| Crystal | Symmetry | expt. | Theory | Result |
|---|---|---|---|---|
| Ag(O2)F | Cmcm, orthorhombic | - | r²SCAN+rVV10 | Pugh ratio (K/G) 1.92; compressional wave velocity 2.37 km s⁻¹; transverse sound velocity 1.31 km s⁻¹; average elastic wave velocity v_m 1.46 km s⁻¹; Debye temp. 185 K; κ_min 0.50 W m-1 K-1 |
| SrMnGe | P4/nmm, tetragonal | - | DFT-r2SCAN | mean net atomic charge of Sr from Bader analysis 1.31 e; mean net atomic charge of Mn from Bader analysis 0.46 e; mean net atomic charge of Ge from Bader analysis -1.77 e |
| CsAgBr2 | P4/nmm, tetragonal | - | r²SCAN+rVV10 | V_zz(Cs) -0.35 ×10²¹ V/m²; electric field gradient asymmetry η at the cesium nucleus 0.00; abs(C_Q) for Cs 0.029 MHz; highest pure quadrupole resonance frequency of cesium 0.006 MHz; V_zz(Ag) -2.47 ×10²¹ V/m²; electric field gradient asymmetry η at the silver nucleus 0.00 |
| Y6Co2Ir | C2/m, monoclinic | - | DFT-r2SCAN | heat of formation -0.25 eV atom⁻¹ |
| Fe5Ga | C2/m, monoclinic | - | DFT-r2SCAN | site-projected magnetic moment of Ga -0.12 μ_B |
| La2Al2Ge | Cmcm, orthorhombic | - | DFT-r2SCAN | Ge 4s electron count per atom (filled states) 1.3; E_F-referenced center of mass of the occupied Ge 4s partial DOS -8.52 eV; Ge 4p electron count per atom (filled states) 3.0; E_F-referenced center of mass of the occupied Ge 4p partial DOS -2.25 eV |
| Cs8Au3HBr4 | R-3m, rhombohedral | - | r²SCAN+rVV10 | formation energy relative to the convex hull 76 meV/atom; atomization energy per atom 2.73 eV atom⁻¹; volumetric mass density 4.55 g/cm^3; formation energy E_f calculated with spin–orbit coupling (SOC) -1.086 eV atom⁻¹ |
| C13H10ClNO3S | P-1, triclinic | - | r²SCAN+rVV10 | C 2p electron count per atom (filled states) 2.8; mean energy of the filled carbon 2p states measured from the valence band edge -4.50 eV; H 1s electron count per atom (filled states) 0.7; mean energy of the filled hydrogen 1s states measured from the valence band edge -5.72 eV; O 2p electron count per atom (filled states) 4.7; mean energy of the filled oxygen 2p states measured from the valence band edge -3.43 eV |
| Ag5PdSe5 | C2/m, monoclinic | - | DFT-r2SCAN | minimum palladium–selenium bond distance d_min 2.49 Å; minimum silver–selenium bond distance d_min 2.55 Å |
| yttrium selenite (Y2(SeO3)3) | P-1, triclinic | - | DFT-r2SCAN | Pugh ratio (K/G) 1.85; compressional wave velocity 4.32 km s⁻¹; transverse sound velocity 2.42 km s⁻¹; average elastic wave velocity v_m 2.69 km s⁻¹; Debye temp. 323 K; κ_min 0.83 W m-1 K-1 |
| Ba2Pt3AgIn4 | P-4m2 | - | DFT-r2SCAN | Ba 5d partial density of states at the Fermi level per eV per Ba atom 0.56; Pt 5d partial density of states at the Fermi level per eV per Pt atom 0.25; Ag 4d partial density of states at the Fermi level per eV per Ag atom 0.050; In 5s partial density of states at the Fermi level per eV per In atom 0.074; In 5p partial density of states at the Fermi level per eV per In atom 0.65 |
| Li3Sr2NbN4 | Pnnm | - | DFT-r2SCAN | band-gap shift per unit pressure -2.6 meV/GPa; calculated band gap volume deformation potential 0.24 eV; calculated dE_g^dir/d ln V 0.23 eV; B 91.5 GPa |
| SrMg2VF8 | Cmmm, orthorhombic | - | r²SCAN+U | band-gap shift per unit pressure 9.5 meV/GPa; calculated band gap volume deformation potential -0.85 eV; calculated dE_g^dir/d ln V -0.90 eV; fractional change in magnetic moment per fractional change in volume 0.01; B 89.7 GPa |
| Fe2CoRh | P4/mmm, tetragonal | - | DFT-r2SCAN | net spin moment 2.29 Bohr magnetons per atom |
| BaYbPBr | R3m, rhombohedral | - | r²SCAN+rVV10 | ρλ along the worst axis 124 ×10⁻¹⁶ Ω m²; spin polarization P of the electric current 30 % |
| LaSc2Al | P4/mmm, tetragonal | - | DFT-r2SCAN | electric field gradient asymmetry η at the aluminum nucleus 0.01; abs(C_Q) for Al 5.14 MHz; highest pure quadrupole resonance frequency of aluminum 1.54 MHz |
| triclinic bismuth nickelate | - | - | r²SCAN+U | V/N 11.8 A^3/atom |
| cuprokalininite (copper thiochromite) | - | band gap 0 eV (spinel, metallic, no gap) | DFT-HSE06 | calculated E_g 0.00 eV |
| RbBaUO4 | I4mm, tetragonal | - | r²SCAN+U | mean Rb Bader volume 24.8 Å3; mean Ba Bader volume 26.6 Å3; mean U Bader volume 15.1 Å3; mean O Bader volume 16.2 Å3 |
| RbYSe2 | R-3m, rhombohedral | - | r²SCAN+rVV10 | V_zz(Rb) -5.47 ×10²¹ V/m²; electric field gradient asymmetry η at the rubidium nucleus 0.00; abs(C_Q) for Rb 17.7 MHz; highest pure quadrupole resonance frequency of rubidium 8.84 MHz; V_zz(Y) 1.33 ×10²¹ V/m²; electric field gradient asymmetry η at the yttrium nucleus 0.00 |
| YIn2GaBr6 | R3, rhombohedral | - | r²SCAN+rVV10 | formation energy relative to the convex hull 79 meV/atom; atomization energy per atom 3.37 eV atom⁻¹; volumetric mass density 4.21 g/cm^3 |
| rubidium tetrafluoroaluminate (RbAlF4) | Pmmn, orthorhombic | volume 13.51 Å³/atom (diffraction) | DFT-r2SCAN | V/N 13.6 A^3/atom |
| ThRh2Si2 | I4/mmm, tetragonal | - | DFT-r2SCAN | ε_2^inter(3 eV) 12; ε_2^inter(5 eV) 9.1 |
| CuAuAl2S4 | I-42m, tetragonal | - | DFT-r2SCAN | calculated E_g 1.40 eV |
| TiNi14Ga | P4/mmm, tetragonal | - | DFT-r2SCAN | heat of formation -0.15 eV atom⁻¹ |
| LaTiGe3 | P6_3/mmc, hexagonal | - | DFT-r2SCAN | G-modulus 67.1 GPa; elastic modulus 163 GPa; Poisson's ratio ν 0.22; volumetric mass density 6.58 g/cm^3; B 96.1 GPa; A_U 0.05 |
| double perovskite Ca2CrReO6 | - | - | r²SCAN+U | size of the spin moment per chromium atom with spin-orbit interaction included 2.29 μ_B; size of the spin moment per rhenium atom with spin-orbit interaction included 0.82 μ_B; net spin moment μ_S from a spin-orbit calculation 1.06 μB per formula unit |
| Y2Pd9Sn | P4/mmm | - | DFT-r2SCAN | reflectivity at 450 nm 55 %; reflectivity at 550 nm 53 %; reflectivity at 633 nm 53 %; reflectivity at 650 nm 53 % |
| BaIr2Ga3 | Cmcm, orthorhombic | - | DFT-r2SCAN | minimum iridium–gallium bond distance d_min 2.50 Å; minimum barium–gallium bond distance d_min 3.30 Å |
| FeRh4AgGa2 | P4/mmm, tetragonal | - | DFT-r2SCAN | mean Fe Bader volume 9.9 Å3; mean Rh Bader volume 16.2 Å3; mean Ag Bader volume 14.3 Å3; mean Ga Bader volume 11.5 Å3 |
| Rh6IrCu | P4/mmm, tetragonal | - | DFT-r2SCAN | ε_2^inter(3 eV) 16; ε_2^inter(5 eV) 4.6 |
| Cs3La2NpSe6 | C2/m | - | DFT-HSE06 | calculated min. direct gap 2.09 eV |